Computed values

Compound	Space group	Case	Functional	Remark	Result	experiment
orthorhombic CaYC4	Cmmm	[001] axis strained uniaxially by +3%	DFT-HSE06	-	theoretical E_gap 0.00 eV	-
monoclinic SbSeI	C2/m	-	DFT (LDA)	-	V/N 30.9 Å³ per atom	SbSeI (Pnma): volume 31.15 Å³/atom (diffraction)
tetragonal ScTiPd4Al2	P4/mmm	-	MACE-MPA-0 (machine-learned potential)	-	V/N 15.9 Å³ per atom	-
tetragonal Ag4SnSb	P4/mmm	-	DFT-HSE06	-	formation enthalpy 0.07 eV per atom	-
B20-type MnGe	-	under 5 GPa pressure	DFT-r2SCAN	without LO-TO splitting	ω_max(Γ) 311 1/cm	-
Sr2PtSe	P4/mmm	-	DFT-r2SCAN	-	theoretical direct band gap 1.512 eV	-
orthorhombic BaSr3Ca4Sb4	Amm2	-	DFT-HSE06	-	electron effective mass 0.27 m₀	-
LiO	P42/mnm	-2% biaxial strain in the (001) plane	DFT-r2SCAN	-	V/N 9.3 Å³ per atom	unstrained LiO (P63/mmc): volume 8.47 Å³/atom (diffraction)